Simulation summary

La5AgS8 (space group I-4, No. 82) by HSE06 => calculated energy gap 2.5 eV
MgTe (space group F-43m, No. 216), uniaxial [001] strain of +1.6% by LDA => calculated energy gap 2.1 eV [experiment: unstrained MgTe (F-43m): band gap = 3.5 eV (quoted in the Experimental column of Table 1)]
Cs2MoF5 (space group P4/mmm, No. 123), biaxially strained by -0.75% in the (001) plane by r2SCANh (remark: not the ground state) => calculated energy gap 3.0 eV
CoAlF5 (space group Immm) by vdW-DF2 => calculated energy gap 0.8 eV